Calculations on Ga2LaO6Y (R32) with GGA-PBE yield a formation energy per atom of -2.65 eV/atom.

With PBE+D3(BJ), we obtain for 2H-S2Sn (P-3m1) (ε_biax = -0.8% in the (0001) plane) a volume per atom of 22.3 Å3/atom.

With GGA-PBEsol, we obtain for ordered AlAs0.5Sb0.5 (R3m) (remark: without LO-TO splitting) a highest phonon wavenumber at q = 0 (without LO–TO splitting) of 359 cm⁻¹.

Calculations on SC16 GaAs (Pa-3) (+3% biaxial strain in the (111) plane, other dimensions held) with GFN1-xTB (tight binding) yield an energy difference ΔE with respect to the unstrained lattice of 14.30 meV atom⁻¹ and a mean in-plane stress (negative in compression) of 3.237 GPa.

Calculations on C2SnW (P3m1) with PET-OMat-S (machine-learned potential) yield a formation energy per atom of 0.84 eV/atom.

Calculations on AgHgPd2 (C2/m) with GGA-PBE yield a lowest zone-centre optic mode frequency (negative when imaginary) of 80.49 cm⁻¹.

With HSE06+D3(BJ), we obtain for ordered Cd0.5Zn0.5S0.75Se0.25 (P3m1) a computed bandgap of 1.86 eV.

With GGA-PBEsol, we obtain for B2NP (R3m) (biaxially strained by +1.6% in the (11-20) plane, cell otherwise fixed) a lowest zone-centre optic mode frequency (negative when imaginary) of 292.7 cm⁻¹.

With GW (G₀W₀@PBE), we obtain for cubic KNbO3 a computed bandgap of 2.50 eV.

Calculations on Be3Na2S4 (P-6m2) (ε_biax = +1.2% in the (0001) plane) with HSE06@PBE yield a computed bandgap of 3.51 eV.

Calculations on CuAu-I ordered In0.5Ga0.5As with GGA-PBEsol yield a volume per atom of 25.4 Å3/atom.

With GGA-PBEsol, we obtain for BiS2Tl (P-6m2) a ρ of 6.764 g/cm^3, an average nearest-neighbor distance of 2.809 angstrom, a unit-cell parameter a of 3.873 angstrom, a c of 9.022 angstrom and an average Tl-site bond length (2 nearest neighbors) of 2.815 angstrom.

With r2SCAN meta-GGA, we obtain for a sheet of InS a lowest zone-centre optic mode frequency (negative when imaginary) of 45.22 cm⁻¹.

With WC, we obtain for CoMoSi4 (Cmmm) a volume per atom of 12.8 Å3/atom.

Calculations on cubic CsPbF3 (Pm-3m) (+1.5% uniaxial strain along [001]) with GGA-PBEsol yield a hole eff. mass (directional harmonic avg.) of 0.323 m_0, an energy difference ΔE with respect to the unstrained lattice of 0.988 meV atom⁻¹ and a uniaxial stress (tension positive) of 1.194 GPa.

Calculations on Ag3H4LiPd2 (Amm2) ([100] axis strained uniaxially by -1%) with r2SCAN meta-GGA yield a density of electronic states g(E) within roughly 0.2 eV on either side of the Fermi level of 0.112 states/eV per atom.

Calculations on GaIn2SeTe2 (P3m1) (ε_biax = -4.5% in the (0001) plane) with PET-OMAD-S (machine-learned potential) yield a volume per atom of 25.0 Å3/atom.

Calculations on Y2MnSe4 (Fd-3m) (on the lattice of Y2ZnSe4) with HSE06 hybrid DFT yield a magnetic moment of 0.71 μB per atom.

With GGA-PBE, we obtain for BiO6Sn2Ta (Pmm2) an electron effective mass m* of 0.62 m_0.

Calculations on ordered Si0.5Ge2.5N4 (Pm) (ε_biax = +1.5% in the (001) plane) with PET-MAD-S 1.6+D3(BJ) (machine-learned potential) yield an energy difference ΔE with respect to the unstrained lattice of 6.110 meV atom⁻¹ and a mean in-plane stress (negative in compression) of 5.443 GPa.

Calculations on SiGe (P63/mmc) with PW91 (remark: doubtful: it includes the strain energy of another functional's geometry) yield a total energy with respect to the P3m1 structure of 346.3 meV atom⁻¹.

With DFT-LDA, we obtain for Al2O6PbTi (I-42m) a volume per atom of 9.7 Å3/atom.

With GGA-PBE, we obtain for Li7Pb2 (Cmmm) an incompressibility of 24 GPa.

Calculations on C2GaV (P3m1) ([0001] axis strained uniaxially by -1.5%) with MACE-MPA-0+D3(BJ) (machine-learned potential) yield a volume per atom of 11.6 Å3/atom.

Calculations on 1T-SSeSn (ε_biax = -1% in the (0001) plane) with PBEsol+D3(BJ) yield a volume per atom of 22.2 Å3/atom.

Calculations on InGa3Al2As6 (Cm) with MACE-MPA-0 (machine-learned potential) yield a volume per atom of 24.5 Å3/atom.

With GGA-PBE, we obtain for Co3Ir (Pm-3m) a density of electronic states g(E) within roughly 0.2 eV on either side of the Fermi level of 1.428 states/eV per atom, a spin polarization near the Fermi level of -28.50 % and a largest local magnetic moment (spin contribution) of 1.499 μ_B.

With DFT-LDA, we obtain for Bi4GeTe7 (P-3m1) (biaxially strained by +3% in the (0001) plane, cell otherwise fixed) a computed smallest valence-to-conduction band gap at the same k-point of 0.301 eV. Experimentally, unstrained Bi4GeTe7 (P-3m1) has a band gap of 0.22 eV (0 K, intrinsic conductivity against temperature).

With vdW-DF-C09, we obtain for alpha-LiAlO2 (R-3m) (+2.4% uniaxial strain along [1-100]) a volume per atom of 8.4 Å3/atom. When unstrained LiAlO2 (P41212) is measured, the volume is 10.43 Å³/atom (345 K, diffraction).

Calculations on AsBaCa2P (P4mm) with GW (G₀W₀@PBE) yield a computed bandgap of 2.34 eV.

Calculations on CsO6Te2 (R-3m) (ε_biax = +2% in the (11-20) plane) with GGA-PBEsol yield a volume per atom of 16.3 Å3/atom. Experimentally, unstrained CsO6Te2 (R-3m) has a volume of 15.51 Å³/atom (110 K, diffraction).

Calculations on ReSSe (R3m) with r2SCAN+rVV10 (remark: doubtful: it includes the strain energy of another functional's geometry) yield a formation energy per atom of -0.24 eV/atom.